At the rVV10 level, GePTe3 (R-3) ((0001)-plane biaxial strain: +3%, cell clamped out of plane) shows a mean distance to the nearest neighbour of 2.626 Å, a shortest distance from Te to its first shell of neighbours of 2.668 Å and a longest distance from Te to its first shell of neighbours of 2.697 Å. At the GGA-PBEsol level, InScMgSi (Pmmm) shows a Poisson's ratio (Hill average) of 0.280, a longitudinal speed of sound in a polycrystal of 5.111 km/s, a transverse speed of sound in a polycrystal of 2.824 km/s and an elastic Debye temperature of 350.9 K. According to r2SCAN+D3(BJ)-ATM, BiVY2O8 (I-4m2) has a calculated smallest direct gap of 2.248 eV. At the r²SCAN level, Cd3MgSTe3 (Amm2) (at the lattice parameters of MgZn3STe3) (remark: without LO-TO splitting) shows a top optical phonon of 342 cm-1. According to r²SCAN, Sn7S2Se2Te3 (C2/m) has a density of 5.926 g/cm³, a mean distance to the nearest neighbour of 2.941 Å, a lattice constant a of 19.14 Å, a lattice constant b of 4.311 Å, a lattice constant c of 10.48 Å and a β of the conventional cell of 111.5 °. According to TM, NiYGe (P4/nmm) has a density of states within about 0.2 eV of the Fermi level of 0.883 states/eV per atom. According to HSE, SrAl2Ge2O8 (P-3) (remark: doubtful: it includes the strain energy of another functional's geometry) has an energy of formation of -2.61 eV/atom. According to GGA-PBEsol, tristrontium dibismuthide (P-3m1) has a lowest optical phonon at the zone centre (negative if imaginary) of 55.47 cm⁻¹, a mean lattice thermal conductivity at 300 K of 1.274 W/(m K), a lattice thermal conductivity across the c axis at 300 K of 1.272 W/(m K), a lattice thermal conductivity along the c axis at 300 K of 1.277 W/(m K) and a mean lattice thermal conductivity at 300 K with a single isotope of each element of 1.275 W/(m K). According to HSE, Cd2Zn3S3Te2 (R3m) has a volume of 25.6 Å³/atom. According to r²SCAN, GeNb3C3Sn (Amm2) has a volume of 16.9 Å³/atom. At the DD-r2SCANH level, AlAgSeTe (I212121) shows a calculated band gap of 2.42 eV. According to r²SCAN, InTl3P2Sb2 (C2) has a calculated band gap of 0.00 eV. At the GGA-PBEsol level, YLaMg (I4mm) shows an energy of formation of -0.05 eV/atom. According to vdW-DF-cx, Cu2GeSTe2 (Imm2) (+3% uniaxial deformation along [001]) has a density of states within about 0.2 eV of the Fermi level of 0.274 states/eV per atom. According to optB86b-vdW, Ti2Cr (Cmcm) (-0.5% biaxial strain in the (001) plane) has a density of states within about 0.2 eV of the Fermi level of 1.376 states/eV per atom. At the GGA-PBEsol level, Ga2SiS (I-42d) (-1% uniaxial strain along [100]) shows a static permittivity of 15.6. According to HSE, chalcopyrite copper indium telluride (+1.8% [110]/[001] shear strain) has a calculated band gap of 1.00 eV. Experimentally, unstrained CuInTe2 (I-42d) has a band gap of 0.95 eV. At the GGA-PBEsol level, BiCdEuK2Sb (I212121) shows a net moment of 1.16 μB/atom. At the GGA-PBEsol level, TaGaBaO5 (C2/c) shows a static permittivity of 22.3. According to r²SCAN, Ta2SiC (Imm2) (at the lattice parameters of W2SiC) has a lowest optical phonon at the zone centre (negative if imaginary) of 120.1 cm⁻¹. According to GGA-PBEsol, Rb3TeH (Pm-3m) has a shear modulus (Hill average) of 10.89 GPa, a Young's modulus (Hill average) of 26.21 GPa, an elastic constant C11 of 32.92 GPa, an elastic constant C12 of 5.62 GPa and an elastic constant C44 of 9.36 GPa. At the GGA-PBEsol level, manganese(II) oxide (Cmc21) shows a volume of 12.0 Å³/atom. Experimentally, MnO (Fm-3m) has a volume of 11.02 Å³/atom (diffraction). At the Tersoff (force field) level, gallium nitride (R3m) (+0.8% equibiaxial strain in (0001)) shows a volume of 11.5 Å³/atom. Experimentally, unstrained GaN (P63mc) has a volume of 11.52 Å³/atom (diffraction). At the PET-OMat-S (machine-learned potential) level, Al2Ni5Co (I4/mmm) shows a transverse speed of sound in a polycrystal of 3.218 km/s and an elastic Debye temperature of 478.1 K. According to PET-OMAD-S (machine-learned potential), PtS-type platinum(II) oxide has a shear modulus (Hill average) of 39.00 GPa, a Young's modulus (Hill average) of 109.9 GPa, an elastic constant C11 of 247.5 GPa, an elastic constant C12 of 135.2 GPa, an elastic constant C13 of 199.5 GPa and an elastic constant C33 of 346.9 GPa. According to SCAN+rVV10, InGaAlN3 (P63mc) has a calculated smallest direct gap of 1.236 eV. According to PET-MAD-S 1.6 (machine-learned potential), SnHgCu2SSe3 (Cm) has a bulk modulus of 60 GPa. At the HSE level, AlInCuLiTe4 (I-4) shows a lattice constant a of 6.220 Å, a lattice constant c of 12.46 Å, a density of 4.981 g/cm³, a mean distance to the nearest neighbour of 2.665 Å and a mean distance from Te to its 4 nearest neighbours of 2.696 Å. According to WC, Co2ZrP2 (P-3m1) has a volume of 13.8 Å³/atom. According to GGA-PBEsol, AlAgPdPt (P4mm) has a bulk modulus of 173 GPa. According to GGA-PBEsol, Al2GaLu2N5 (I-4m2) has a static permittivity of 10.9. At the GGA-PBEsol level, KLi2P (R-3m) shows a calculated smallest direct gap of 0.616 eV.